DFT results

| Compound | Symmetry | System | Functional | Remark | Result | expt. |
|---|---|---|---|---|---|---|
| MgTe2 | P63/mmc | - | rSCAN | - | volume 33.0 Å³/atom | MgTe2 (Pa-3): volume = 28.89 Å³/atom (diffraction) |
| ordered Ta2.5Nb0.5Sb | P-4m2, No. 115 | (001) in-plane biaxial strain of +2% | r²SCAN | - | density of states within about 0.2 eV of the Fermi level 0.371 states/eV per atom; energy relative to the unstrained cell 18.52 meV/atom; mean in-plane stress, positive in tension 7.851 GPa | - |
| WMoN | R3m | at 4.5 GPa | AM05 | - | density of states within about 0.2 eV of the Fermi level 0.534 states/eV per atom; mean Fermi velocity 4.157 10⁵ m/s | - |
| Al2CS | R3m, No. 160 | (0001) in-plane biaxial strain of -3.6% | GGA-PBE | - | lattice constant a 3.332 Å; lattice constant c 18.50 Å; density 2.744 g/cm³; mean distance to the nearest neighbour 2.015 Å; shortest distance from S to its first shell of neighbours 2.287 Å; longest distance from S to its first shell of neighbours 2.639 Å | - |
| W2CoTa | F-43m, No. 216 | - | GGA-PBEsol | not the ground state; without LO-TO splitting | highest zone-center phonon frequency 200 cm-1 | - |
| FeCu6GeS8 | F-43m, No. 216 | (001) in-plane biaxial strain of -0.8% | PET-OMat-S (machine-learned potential) | - | energy relative to the unstrained cell 0.548 meV/atom; mean in-plane stress, positive in tension -0.578 GPa | - |
| Cu3MgO4 | P3m1, No. 156 | - | GGA-PBEsol | - | lowest optical phonon at the zone centre (negative if imaginary) 51.23 cm⁻¹ | - |
| CrLaTeO6 | P-31m, No. 162 | - | MACE-MPA-0 (machine-learned potential) | - | bulk modulus 72 GPa | - |
| Ga2AlN3 | P3m1 | P3m1 order with 17% unlike pairs | HSE | - | calculated smallest direct gap 3.683 eV | Ga2AlN3 (alloy, P63mc): band gap = 4.09 eV (film, photoluminescence peak) |
| Ge3C | P3m1, No. 156 | (10-10)-plane biaxial strain: +2.4%, cell clamped out of plane | RPBE | - | density of states within about 0.2 eV of the Fermi level 0.113 states/eV per atom | - |
| ordered W0.5Mo0.5Zn6 | R-3m, No. 166 | (0001) in-plane biaxial strain of -3% | GGA-PBE | - | calculated band gap 0.00 eV | - |
| MoCaSr2O6 | I4/m, No. 87 | - | DFT-LDA | - | mean electron effective mass 0.93 m_e | - |
| ZrTiO4 | P2/c | +2% biaxial strain in the (010) plane | GGA-PBEsol | - | longest distance from Zr to its first shell of neighbours 2.123 Å; strain normal to the (010) plane -2.402 % | - |
| NiPt7Si8 | Pm | - | PET-OMat-S (machine-learned potential) | without LO-TO splitting | highest zone-center phonon frequency 416 cm-1 | - |
| ordered W0.5Mo0.5Te2 | Pmmn, No. 59 | ε_[001] = -1.5%, uniaxial | GGA-PBE | - | mean electron effective mass 0.53 m_e | - |
| WNbTe4 | P-6m2, No. 187 | uniaxially strained by +2% along [1-100], zero transverse strain | rev-vdW-DF2 | - | calculated band gap 0.00 eV | - |